Formula  Symmetry  System  Theory  Remark  Result  expt.
ordered ZnTe0.4S0.2Se0.4  P1  P1-ordered, unlike-pair fraction 61%  DFT (r2SCAN)  -  ρ 5.294 g/cm3; average nearest-neighbor distance 2.439 Å; a-axis lattice constant 7.086 Å; unit-cell edge length b 7.086 Å; unit-cell parameter c 10.83 Å  -
FeIrAs  P-62m  fixed FeCoAs cell  TM  -  calculated band gap 0.00 eV  -
Si5CSn4  R3m  -0.5% (11-20) biaxial strain  DFT (r2SCAN)  -  unit-cell parameter c 49.61 Å; ρ 4.466 g/cm3; average nearest-neighbor distance 2.399 Å; minimum first-shell distance around Sn 2.206 Å; first-shell Sn bond distance (max.) 2.594 Å; out-of-plane strain normal to (11-20) 0.288 %  -
ordered Zr0.75Ti0.25O2  P-43m  external pressure of 2.5 GPa  r²SCAN+rVV10  -  volume per atom 10.7 Å^3/atom  -
Rh5Pt  Cmmm  -  PBEsol+DMFT  -  maximum PM-phase persistent d-shell moment 0.146 μB; max. instantaneous d moment 1.322 μB; quasiparticle mass enhancement 1.210  -
SrIrIn2  Cmcm  -  PET-MAD-S 1.6 (machine-learned potential)  -  ΔHf -0.54 eV atom⁻¹  -
Zr3S2Se2Te2  P3m1  P3m1-ordered, unlike-pair fraction 17%  HSE06+D3(BJ)  -  calculated band gap 0.00 eV  -
C10H8I2N2Pt  C2/c  at 2 GPa  PET-OMat-S+D3(BJ) (machine-learned potential)  doubtful: it relaxed to a cell whose proportions differ from the given one's by over 8%  volume per atom 11.2 Å^3/atom  C10H8I2N2Pt (C2/c) at ambient pressure: volume = 13.24 Å³/atom (295 K, diffraction)
Pd  Fm-3m  -  DFT (r2SCAN)  -  mean magnitude of the group velocity on the Fermi surface 2.928 10⁵ m/s; G_Hill 41.35 GPa; Hill Young's modulus EH 115.5 GPa; relative energy E_rel (reference: P63/mmc structure) -14.95 meV atom⁻¹; polycrystalline Poisson's ratio ν (Hill average) 0.396; speed of sound (longitudinal, polycrystalline) 4.521 km s⁻¹  shear modulus = 50 GPa (fcc, 293 K), Young's modulus = 123 GPa (polycrystal, conventional grain size), Poisson's ratio = 0.393 (polycrystal, 291 K, cast), longitudinal speed of sound = 4540 m/s (fcc, 293 K)
CuInSn2O6  R3  -  RPA@r²SCAN  -  ΔHf -1.61 eV atom⁻¹  -
ordered Mo0.5W0.5TlO4  Pmmm  -  DFT-PBEsol  -  volume per atom 13.3 Å^3/atom  -
TaW3Cu2  Cmmm  uniaxially strained by +3% along [010]  hybrid DFT (HSE06)  -  calculated band gap 0.00 eV  -